DFT results

Crystal; Space group; Case; Method; Remark; Result; measured
Mn2NiPt9; P-3m1; +2.4% biaxial strain in the (0001) plane, other dimensions held; PBEsol+DMFT; -; "max. long-lived d moment (PM state) 4.002 Bohr magnetons; maximum instantaneous local moment of a d shell 4.103 Bohr magnetons"; -
CuLiNaPS4; I-4; -0.8% biaxial strain in the (001) plane; PBEsol; -; "strain energy per atom 0.309 meV per atom; average of the two in-plane principal stresses (tension taken as positive) -0.326 GPa"; -
Ti2MoPd; Fm-3m; -; r2SCAN; -; "elastic constant C44 66.53 GPa; Poisson's ratio (Hill) 0.311; polycrystalline longitudinal elastic wave velocity v_l 6.017 km s⁻¹; polycrystalline transverse sound velocity 3.148 km s⁻¹; θ_D^el 421.3 K"; -
Al3AsP2; Imm2; at 2 GPa; r2SCAN; -; mean atomic volume 20.8 Å3/atom; -
Ag2InO4Sc; P-3m1; -; PBEsol; -; "Voigt–Reuss–Hill shear modulus 35.78 GPa; Hill-averaged Young's modulus 98.36 GPa; elastic constant C11 190.2 GPa; elastic constant C12 71.53 GPa; elastic constant C13 91.01 GPa"; -
MnO3Pt; R-3; -; vdW-DF2; -; calculated minimum direct band gap 1.092 eV; -
Cd2MgS2Te; P3m1; -; PBEsol; without LO-TO splitting; ω_max(Γ) 297 cm⁻¹; -
Ag3Al5; Cmm2; -; SOGGA; -; E_f -0.04 eV/atom; -
LaNbO6SrZn; P1; -; PBEsol; -; ε(0) 55.3; -
Mn5Ge; P-3m1; -; revTPSS; -; "electronic density of states near the Fermi level (within about 0.2 eV) 0.935 states/eV per atom; electron spin polarization in an energy window around E_F -32.78 %; largest atomic spin magnetic moment 3.406 Bohr magnetons"; -
Ta8Ir; I4/mmm; on the lattice of V8Ir; PBEsol; without LO-TO splitting; ω_max(Γ) 273 cm⁻¹; -
InS; R-3m; -3% biaxial strain in the (0001) plane, other dimensions held; HSE06+D3(BJ); -; calculated minimum direct band gap 2.122 eV; unstrained InS (Pnnm): smallest direct gap 2.44 eV (single crystal, 300 K, optical measurements)
Rh4TiZn3; P4/mmm; -; PET-OMAD-S (machine-learned potential); -; mean atomic volume 13.3 Å3/atom; -
D019 MoCo3; P63/mmc; -; LDA; doubtful: it includes the strain energy of another functional's geometry; E_f -0.15 eV/atom; formation enthalpy -21.2 kJ/mol (298 K, solid-electrolyte emf data)
BeAuVO4; I-4; on the lattice of BeAgVO4; PBEsol; doubtful; "⟨ε_∞⟩ 6.360; directionally averaged long-wavelength refractive index 2.522"; -
Ba3OSi; Imma; -; r2SCAN; doubtful: the gap is so narrow that the bands may be inverted; m_h* (harmonic average over directions) 0.206 m_0; -
Nb3Rh; Pm-3n; -; r2SCAN; -; "a-axis lattice constant 5.145 angstrom; volumetric mass density 9.304 g cm⁻³; average nearest-neighbor distance 2.649 angstrom; shortest distance between rhodium and a neighbouring atom 2.876 angstrom"; a = 5.12 Å (A15)
CsGeI6Sb; P312; -; PBEsol; -; "Voigt–Reuss–Hill shear modulus 3.46 GPa; Hill-averaged Young's modulus 9.30 GPa; elastic constant C11 17.35 GPa; elastic constant C12 8.59 GPa; elastic constant C13 7.85 GPa"; -
MoNbSi4Ti2; Pmm2; -; HLE17; -; electronic density of states near the Fermi level (within about 0.2 eV) 0.650 states/eV per atom; -
LaPd2Y; P4/mmm; -; PBEsol; -; "orientation-averaged ρλ product 9.277 10⁻¹⁶ Ω m²; in-plane ρλ product 8.815 10⁻¹⁶ Ω m²; c-axis resistivity–mean free path product 10.36 10⁻¹⁶ Ω m²; Poisson's ratio (Hill) 0.379; polycrystalline longitudinal elastic wave velocity v_l 3.770 km s⁻¹; polycrystalline transverse sound velocity 1.662 km s⁻¹"; -
PbSe6TeZr; Cm; -; LDA+SOC; doubtful: it includes the strain energy of another functional's geometry; Pb2TeSe6–Zr2TeSe6 mixing energy (C2/m endmembers as reference) 60.97 meV per atom; -
Ba2Cu3S5; Cmmm; +1% biaxial strain in the (001) plane; PET-MAD-S 1.6 (machine-learned potential); -; "strain energy per atom 2.476 meV per atom; average of the two in-plane principal stresses (tension taken as positive) 1.592 GPa"; -
Cs4Li4Te3Se; I4mm; -; PET-MAD-S 1.6 (machine-learned potential); -; "Voigt–Reuss–Hill shear modulus 10.35 GPa; Hill-averaged Young's modulus 25.85 GPa; elastic constant C11 38.75 GPa; elastic constant C12 1.77 GPa; elastic constant C13 11.37 GPa; elastic constant C33 27.97 GPa"; -
Cu5Ge; C2/m; -; PBEsol; without LO-TO splitting; ω_max(Γ) 238 cm⁻¹; -
ordered CuAlSe0.5S1.5; C2; +1% uniaxial strain along [010]; HSE06; -; "longest Se–X distance (X = first-shell neighbor) 2.458 angstrom; average lateral strain -0.358 %"; -
LaAs2O4I; P4/mmm; -; MACE-MPA-0 (machine-learned potential); -; mean atomic volume 16.2 Å3/atom; -
K3SSc3Se2Te3; Cm; -; TM; -; "m_h* (harmonic average over directions) 0.348 m_0; KScSeTe–KScSTe mixing energy (R3m endmembers as reference) 0.701 meV per atom"; -
ordered GaP0.2As0.6Sb0.2; R3m; +2.25% uniaxial strain along [11-20], other dimensions held; PBEsol; -; lowest ω_opt(Γ) (< 0 if imaginary) 38.13 cm⁻¹; -
FeInRh2; P4/mmm; -; r2SCAN+rVV10; -; total magnetic moment per atom 1.17 μB/atom; -
CsCl-type InRh; Pm-3m; +1.6% biaxial strain in the (110) plane, other dimensions held; r2SCAN; -; lowest ω_opt(Γ) (< 0 if imaginary) 152.5 cm⁻¹; -
alpha-bismuth oxide; P21/c; at 10 GPa; LDA; -; calculated minimum direct band gap 2.217 eV; Bi2O3 (β, tetragonal, P-421c) at ambient pressure: band gap 2.58 eV
ordered Cd0.2Hg0.8Se; I-4m2; -; Stillinger-Weber (force field); -; mean atomic volume 28.1 Å3/atom; -